Computed values

ScCu2InO4 in P2/m | PBE | mean electron mass: 0.66 m_e
GeSiC2 in R3m | PBE+D3(BJ) (remark: doubtful: it includes the strain energy of another functional's geometry) | energy of formation: 0.04 eV/atom
InGaPSb in R3m, no. 160, -1% biaxial strain in the (0001) plane | PBEsol | lattice constant a: 4.186 Å | lattice constant c: 42.06 Å | density: 5.265 g/cm³ | mean distance to the nearest neighbour: 2.509 Å | shortest distance from P to its first shell of neighbours: 2.358 Å | longest distance from P to its first shell of neighbours: 2.559 Å
trigonal Se, -2% uniaxial strain along [0001] | PBE+D3(BJ) | hole mass (harmonic mean over directions): 0.239 m_e | energy relative to the unstrained cell: 1.948 meV/atom | uniaxial stress, positive in tension: -1.326 GPa; vs observed: unstrained Se (trigonal, P3121): hole mass = 1.4 m_e (density-of-states)
Hg6S2Se3Te in P3m1, no. 156, +2% biaxial strain in the (0001) plane, other dimensions held | PET-OMAD-S+D3(BJ) (machine-learned potential) | energy relative to the unstrained cell: 8.028 meV/atom | mean in-plane stress, positive in tension: 2.203 GPa
Al2S3 in R3, no. 146 | PBEsol (remark: without LO-TO splitting) | top optical phonon: 547 cm-1
A15 Cr3Ge | PET-OMAD-S (machine-learned potential) | volume: 11.6 Å³/atom
AuSbO2 in P3m1, no. 156 | PBEsol (remark: doubtful) | hole mass (harmonic mean over directions): 1.032 m_e
rock-salt NiO, -0.75% biaxial strain in the (001) plane | rev-vdW-DF2 (remark: not the ground state) | density: 7.000 g/cm³ | mean distance to the nearest neighbour: 2.060 Å | shortest distance from Ni to its first shell of neighbours: 2.060 Å | longest distance from Ni to its first shell of neighbours: 2.087 Å | strain normal to the (001) plane: 0.503 %; vs observed: unstrained NiO (cubic, Fm-3m): density = 6.67 g/cm³ (298 K)
NaLiMn2S4 in Pm, no. 6 | PBEsol | density of states within about 0.2 eV of the Fermi level: 0.544 states/eV per atom | spin polarisation near the Fermi level: 99.98 % | largest spin moment on one atom: 3.711 μB
W3ReSe2Te6 in Pm | r2SCAN+D3(BJ) | mean distance from the Re site to its 8 nearest neighbours: 2.728 Å
PtCoGeSi in Pm, no. 6 | SevenNet-l3i5 (machine-learned potential) | energy of formation: -0.49 eV/atom
CaSrHf2O6 in P4/mmm | SevenNet-l3i5 (machine-learned potential) (remark: without LO-TO splitting) | top optical phonon: 827 cm-1
Ni in Fm-3m, no. 225 | LDA | net moment: 0.61 μB/atom; vs observed: saturation moment per atom = 0.6 μB (fcc)
cubic PbTiO3 in Pm-3m | GW (G0W0 from PBE) | calculated band gap: 2.82 eV
Na2BaNBr in P4/mmm | PET-OMat-S (machine-learned potential) | energy of formation: -0.70 eV/atom
CoSe in Cmcm, +2% biaxial strain in the (001) plane | RPBE | net moment: 0.00 μB/atom
PbSb2O6 in R3, no. 146 | PBEsol | volume: 14.7 Å³/atom; vs observed: PbSb2O6 (P-31m): volume = 14.49 Å³/atom (diffraction)
TiSn2Si3O12 in P2, no. 3, +1% biaxial strain in the (100) plane | PET-MAD-S 1.6 (machine-learned potential) | volume: 15.5 Å³/atom
TiIn in P4/mmm, no. 123 | PET-OMat-S (machine-learned potential) | volume: 19.2 Å³/atom
SrIn2 in P6/mmm, no. 191 | LDA (remark: doubtful: it relaxed to a cell whose proportions differ from the given one's by over 8%) | elastic Debye temperature: 220.1 K
Sr2Mn2ZnSn3 in I4mm, no. 107, on the lattice of Sr2Mn2ZnBi3 | PBEsol | density of states at the Fermi level: 0.733 states/eV per atom | spin polarisation near the Fermi level: -18.07 % | largest spin moment on one atom: 3.308 μB
CuInO3 in R3m, no. 160 | revPBE | calculated band gap: 0.00 eV
K2Au2GeSe4 in Fddd | PBEsol (remark: doubtful: it includes the strain energy of another functional's geometry) | energy of formation: -0.58 eV/atom
Sn8SSe4Te3 in Pm, no. 6 | r2SCAN+rVV10 | energy of formation: -0.39 eV/atom
BaLa2Zr in P-6m2, no. 187 | TPSS (remark: doubtful: it includes the strain energy of another functional's geometry) | energy of formation: 0.26 eV/atom
Gd6Rh7Ga8Sn8 in Fm-3m | PBE+U | calculated gap between filled and empty bands at the mesh's k-points, which can be wider than the band gap (0 if under 0.1 eV): 0.00 eV
Mo2Co in Fm-3m | LDA | density of states within about 0.2 eV of the Fermi level: 1.256 states/eV per atom | mean Fermi velocity: 3.446 10⁵ m/s
MgCdZn2O4 in P3m1, no. 156, -1.5% biaxial strain in the (0001) plane, other dimensions held | LDA | hole mass (harmonic mean over directions): 0.382 m_e
rutile (TiO2), -1.2% biaxial strain in the (100) plane | PBE | energy relative to the unstrained cell: 2.840 meV/atom | mean in-plane stress, positive in tension: -3.676 GPa
TlGaAlP3 in Imm2 | PBE | mean electron mass: 0.07 m_e
Ga4AsSb3 in R3m | MACE-MPA-0+D3(BJ) (machine-learned potential) | volume: 27.2 Å³/atom